First-principles data

Pt₂RuNiSi₄ (Pm) | MACE-MPA-0 (machine-learned potential) | shear modulus (Hill average) 77.50 GPa | Young's modulus (Hill average) 203.3 GPa | Poisson's ratio (Hill average) 0.311 | longitudinal speed of sound in a polycrystal 5.414 km/s | transverse speed of sound in a polycrystal 2.833 km/s | elastic Debye temperature 389.3 K
Mg₂HgTe₃ (I4̄m2) | PET-OMat-S (machine-learned potential) | shear modulus (Hill average) 11.61 GPa | Young's modulus (Hill average) 31.27 GPa | elastic constant C11 54.64 GPa | elastic constant C12 20.00 GPa | elastic constant C13 29.22 GPa | elastic constant C33 41.17 GPa
ordered Ba₀.₂₅Ca₀.₇₅ (Fm3̄m) | PBE+SOC | shear modulus (Hill average) 7.64 GPa | Young's modulus (Hill average) 19.49 GPa | elastic constant C11 18.31 GPa | elastic constant C12 12.55 GPa | elastic constant C44 14.33 GPa | Poisson's ratio (Hill average) 0.276
pyrochlore Lu2Ge2O7 (Fd-3m) | PBEsol | shear modulus (Hill average) 123.6 GPa | Young's modulus (Hill average) 310.9 GPa | elastic constant C11 397.9 GPa | elastic constant C12 121.8 GPa | elastic constant C44 114.8 GPa
Ga₂Al₄PAs₅ (Cm) | MACE-MPA-0 (machine-learned potential) | shear modulus (Hill average) 34.48 GPa | Young's modulus (Hill average) 90.43 GPa | Poisson's ratio (Hill average) 0.311 | Vickers hardness (empirical estimate) 5.206 GPa | longitudinal speed of sound in a polycrystal 5.677 km/s | transverse speed of sound in a polycrystal 2.971 km/s
zirconium monosilicide (Fm3̄m), in the ZrAs lattice | SevenNet-l3i5 (machine-learned potential) | shear modulus (Hill average) 37.78 GPa | Young's modulus (Hill average) 102.1 GPa | elastic constant C11 245.7 GPa | elastic constant C12 49.49 GPa | elastic constant C44 17.37 GPa
NbHfO₄ (Cmmm) | PET-OMat-S (machine-learned potential) | shear modulus (Hill average) 81.78 GPa | Young's modulus (Hill average) 216.9 GPa | Poisson's ratio (Hill average) 0.326 | longitudinal speed of sound in a polycrystal 6.546 km/s | transverse speed of sound in a polycrystal 3.327 km/s | elastic Debye temperature 477.5 K
MnCoNi2 (Pmmm) | SevenNet-0 (machine-learned potential) | shear modulus (Hill average) 46.17 GPa | Young's modulus (Hill average) 124.0 GPa
ScAlGa₂N₄ (Pm) | PET-OMat-S (machine-learned potential) | shear modulus (Hill average) 79.88 GPa | Young's modulus (Hill average) 205.7 GPa | Poisson's ratio (Hill average) 0.288 | longitudinal speed of sound in a polycrystal 7.665 km/s | transverse speed of sound in a polycrystal 4.185 km/s | elastic Debye temperature 604.1 K
FeCoNi₆ (P4/mmm) | SevenNet-l3i5 (machine-learned potential) | shear modulus (Hill average) 84.89 GPa | Young's modulus (Hill average) 223.4 GPa | elastic constant C11 270.1 GPa | elastic constant C12 166.7 GPa | elastic constant C13 171.3 GPa | elastic constant C33 259.6 GPa
ordered Nb₀.₅Ta₀.₅Ge (P4/mmm) | PET-MAD-S 1.6 (machine-learned potential) | shear modulus (Hill average) 52.85 GPa | Young's modulus (Hill average) 141.7 GPa | elastic constant C11 222.3 GPa | elastic constant C12 187.9 GPa | elastic constant C13 32.65 GPa | elastic constant C33 381.5 GPa
wurtzite magnesium sulfide | PET-OMAD-S (machine-learned potential) | shear modulus (Hill average) 15.41 GPa | Young's modulus (Hill average) 42.32 GPa | elastic constant C11 78.72 GPa | elastic constant C12 48.29 GPa | elastic constant C13 44.78 GPa | elastic constant C33 69.58 GPa
Cd₃CS (Pmmm) | SevenNet-l3i5 (machine-learned potential) | shear modulus (Hill average) 10.98 GPa | Young's modulus (Hill average) 30.92 GPa | Poisson's ratio (Hill average) 0.407 | longitudinal speed of sound in a polycrystal 3.436 km/s | transverse speed of sound in a polycrystal 1.359 km/s | elastic Debye temperature 165.4 K
Pt₂Pd₂GeSi₃ (Pm) | PET-MAD-S 1.6 (machine-learned potential) | shear modulus (Hill average) 66.48 GPa | Young's modulus (Hill average) 174.4 GPa
GaB₂AsSb₂ (Imm2) | PET-OMat-S (machine-learned potential) | shear modulus (Hill average) 58.17 GPa | Young's modulus (Hill average) 141.2 GPa
trigonal selenium (P3₂21) | PBEsol+D3(BJ) | shear modulus (Hill average) 29.48 GPa | Young's modulus (Hill average) 72.13 GPa | elastic constant C11 61.22 GPa | elastic constant C12 14.87 GPa | elastic constant C13 40.39 GPa | elastic constant C33 126.4 GPa; vs measured: shear modulus 6.6 GPa (trigonal gray, polycrystal), Young's modulus 23.4 GPa (hexagonal, isotropic average of single-crystal elastic constants, ultrasonics), C11 18.7 GPa (hexagonal, single crystal, 300 K), C12 6.6 GPa (single crystal), C13 26.2 GPa (hexagonal, single crystal, 300 K), C33 74.1 GPa (hexagonal, single crystal, 300 K)
Ta₂CrC₃ (Immm) | MACE-MPA-0 (machine-learned potential) | shear modulus (Hill average) 149.7 GPa | Young's modulus (Hill average) 386.6 GPa | Poisson's ratio (Hill average) 0.291 | longitudinal speed of sound in a polycrystal 6.502 km/s | transverse speed of sound in a polycrystal 3.530 km/s | elastic Debye temperature 537.8 K
CdMgCl4 (I-4) | MACE-MPA-0 (machine-learned potential) (remark: doubtful: it relaxed to a cell whose proportions differ from the given one's by over 8%) | shear modulus (Hill average) 2.94 GPa | Young's modulus (Hill average) 7.40 GPa | elastic constant C11 8.23 GPa | elastic constant C12 1.48 GPa | elastic constant C13 5.00 GPa | elastic constant C33 9.62 GPa
In₂Ga₂AlN₅ (I4̄m2) | PET-OMAD-S (machine-learned potential) | shear modulus (Hill average) 74.53 GPa | Young's modulus (Hill average) 193.8 GPa | elastic constant C11 287.1 GPa | elastic constant C12 63.42 GPa | elastic constant C13 132.4 GPa | elastic constant C33 220.5 GPa
ordered Sn₀.₅Si₀.₅O₂ (P3̄m1) | MACE-MPA-0 (machine-learned potential) | shear modulus (Hill average) 14.28 GPa | Young's modulus (Hill average) 40.69 GPa | elastic constant C11 114.9 GPa | elastic constant C12 62.88 GPa | elastic constant C13 69.97 GPa | elastic constant C33 208.4 GPa
SrZrNi4Si4 (P4mm) | SevenNet-l3i5 (machine-learned potential) | shear modulus (Hill average) 38.78 GPa | Young's modulus (Hill average) 103.4 GPa | elastic constant C11 167.8 GPa | elastic constant C12 61.55 GPa | elastic constant C13 88.19 GPa | elastic constant C33 119.6 GPa
magnesium plumbide (Fm3̄m), in the Mg₂Sn lattice | LDA | shear modulus (Hill average) 28.58 GPa | Young's modulus (Hill average) 72.41 GPa | elastic constant C11 83.95 GPa | elastic constant C12 35.73 GPa | elastic constant C44 32.01 GPa | Poisson's ratio (Hill average) 0.267; vs measured: unstrained Mg2Pb (Fm-3m): shear modulus 28.3 GPa, Young's modulus 68.2 GPa, C11 71.7 GPa, C12 22.1 GPa, C44 30.9 GPa, Poisson's ratio 0.21
InGa₂Al₂Sb₅ (Cm) | PET-MAD-S 1.6+D3(BJ) (machine-learned potential) | shear modulus (Hill average) 25.80 GPa | Young's modulus (Hill average) 66.00 GPa | Poisson's ratio (Hill average) 0.279 | Vickers hardness (empirical estimate) 3.896 GPa | longitudinal speed of sound in a polycrystal 4.057 km/s | transverse speed of sound in a polycrystal 2.247 km/s
titanium (Im3̄m) | SevenNet-l3i5 (machine-learned potential) (remark: doubtful: the cell is unstable against strain in DFT) | shear modulus (Hill average) 7.95 GPa | Young's modulus (Hill average) 23.25 GPa | Poisson's ratio (Hill average) 0.462 | longitudinal speed of sound in a polycrystal 4.929 km/s | transverse speed of sound in a polycrystal 1.311 km/s | elastic Debye temperature 172.6 K; vs measured: shear modulus 15.3 GPa (β (bcc), 1273 K, average computed from measured single-crystal constants); Ti (P63/mmc): Young's modulus 116 GPa (ultrasonic pulse-echo), Poisson's ratio 0.31 (polycrystal, 298 K), longitudinal speed of sound 5.99 km/s (298 K), transverse speed of sound 3.12 km/s (at room temperature); Ti (hcp, P63/mmc): Debye temperature 420 K (determined near 4 K)